Simulation summary

We ran PBEsol on SbB2N3 [Cmc21] (remark: without LO-TO splitting) and found that its ω_max(Γ) is 1074 cm-1.

When SnSi4Ge5 [I-4] (uniaxial [100] strain of +2%, laterally clamped) is calculated with r2SCAN, the orientationally averaged effective hole mass (harmonic average) is 0.132 mₑ, the E_strained − E_unstrained is 3.729 meV/atom and the uniaxial tensile stress (negative in compression) is 2.777 GPa.

In the lab, unstrained MgTe (P63mc) shows a volume of 32.42 Å³/atom (diffraction). We ran PBE on wurtzite magnesium telluride ((11-20)-plane biaxial strain: -2%) and found that its mean atomic volume is 33.8 Å3/atom.

We ran SevenNet-0 (machine-learned potential) on Ni3PtFe4 [C2/m] and found that its mean atomic volume is 11.8 Å3/atom.

When NbSrO3 [Imma] is calculated with PBE, the density is 5.687 g/cm³, the average nearest-neighbor distance is 2.162 Å, the lattice constant a is 5.733 Å, the b-axis lattice constant is 8.095 Å, the c-axis lattice parameter is 5.751 Å and the average nearest-neighbor distance at the 6-coordinate Nb site is 2.036 Å.

We ran PBE+U on Mn4TbCa3O12 [Pm] and found that its lattice constant a is 5.339 Å, its b-axis lattice constant is 7.577 Å, its c-axis lattice parameter is 5.458 Å and its conventional-cell β is 90.20 °.

When AlGaN2 [R3m] is calculated with PBEsol, the lattice constant a is 3.138 Å, the c-axis lattice parameter is 15.37 Å, the density is 4.741 g/cm³, the average nearest-neighbor distance is 1.905 Å, the shortest N nearest-neighbour distance is 1.889 Å and the maximum first-shell N–neighbour separation r_max is 1.957 Å.

We ran SCAN on AlCu2Ru [P4/mmm] and found that its density of states within about 0.2 eV of the Fermi energy is 0.637 states/eV per atom and its average Fermi velocity is 3.398 10⁵ m/s.

When NbP [Fm-3m] is calculated with r2SCAN (remark: doubtful: it includes the strain energy of another functional's geometry), the formation energy from the elements is -0.65 eV per atom.

When Li2CaSi2 [I4/mmm] (P = 6 GPa) is calculated with PBEsol, the computed band gap E_g is 0.00 eV.

We ran PBEsol on scandium tantalate [P-1] and found that its maximum first-shell Sc–neighbour separation r_max is 2.226 Å.

In the lab, NbN (δ, cubic, B1 (rock-salt), Fm-3m) shows a density of 8.47 g/cm³ (calculated from X-ray lattice constants). When NbN [P63mc] is calculated with PBE, the lattice constant a is 3.189 Å, the c-axis lattice parameter is 6.013 Å, the density is 6.705 g/cm³ and the average nearest-neighbor distance is 1.984 Å.

We ran r2SCAN on SnSi3 [R-3m] (cell parameters taken from GeSi3) and found that its lowest optical phonon frequency at Γ (imaginary shown as negative) is -89.83 cm-1.

We ran MACE-MPA-0 (machine-learned potential) on Mg4As2O9 [P-3] (P-3 ordered phase, 25% dissimilar pairs) and found that its mean atomic volume is 12.0 Å3/atom.

We ran revTPSS on WSeO6 [P4mm] and found that its computed band gap E_g is 0.63 eV.

When CoPt3Ge2Si2 [Pm] is calculated with PBE, the formation energy from the elements is -0.49 eV per atom.

We ran revPBE on RbAu [Pm-3m] (-1.5% biaxial strain in the (001) plane) (remark: doubtful: the gap is so narrow that the bands may be crossed or inverted) and found that its computed band gap E_g is 0.12 eV.

We ran GLLB-SC on Cd5MgS6 [P31m] and found that its orientationally averaged effective hole mass (harmonic average) is 0.511 mₑ.

When CdIrTh [P-62m] is calculated with MACE-MPA-0 (machine-learned potential), the lowest optical phonon frequency at Γ (imaginary shown as negative) is 40.53 cm-1.

We ran LDA on LiSr2LaTi4O12 [I4/mmm] and found that its mean atomic volume is 11.3 Å3/atom.

We ran CHGNet 0.3.0 (machine-learned potential) on α′-Ag3In [Pm-3m] (at 5 GPa) (remark: without LO-TO splitting) and found that its ω_max(Γ) is 132 cm-1.

When GaInPAs [Cm] is calculated with WC (remark: doubtful: it includes the strain energy of another functional's geometry), the formation energy from the elements is -0.26 eV per atom.

We ran GW (G0W0 from LDA) on PbSi2C3 [P3m1] and found that its computed band gap E_g is 0.91 eV.

We ran WC on wurtzite LiF [P63mc] (+1% biaxial strain in the (11-20) plane) and found that its E_strained − E_unstrained is 0.121 meV/atom and its average in-plane normal stress (+ tensile, − compressive) is 0.628 GPa.

We ran r2SCAN on Pb2Fe [P42/mnm] (remark: doubtful: it includes the strain energy of another functional's geometry) and found that its formation energy from the elements is 0.47 eV per atom.

When Ti2MnCdO6 [R3] ([11-20], [0001] shear strain component = +3.6%) is calculated with PBE, the net magnetic moment μ is 0.50 μ_B/atom.

In experiments on YNbO4 (C2/c), the band gap is 4.1 eV. We ran HSE06 on YNbO4 [Cmmm] and found that its computed lowest direct bandgap is 3.882 eV.

When PdPtGeSi [Pmn21] is calculated with PBEsol, the mean atomic volume is 15.4 Å3/atom.

When LiSbTe2 [R-3m] is calculated with HSE06@PBE, the computed band gap E_g is 1.07 eV.

When ilmenite-type cadmium metastannate (uniaxial [0001] strain of +1.6%) is calculated with PET-OMAD-S+D3(BJ) (machine-learned potential), the mean atomic volume is 12.9 Å3/atom.

We ran PBE on Cu2ScAlO4 [C2/m] (+0.5% uniaxial strain along [010]) (remark: doubtful) and found that its orientationally averaged effective hole mass (harmonic average) is 1.227 mₑ.

When CZTS [I-4] is calculated with HSE06, the computed band gap E_g is 1.14 eV.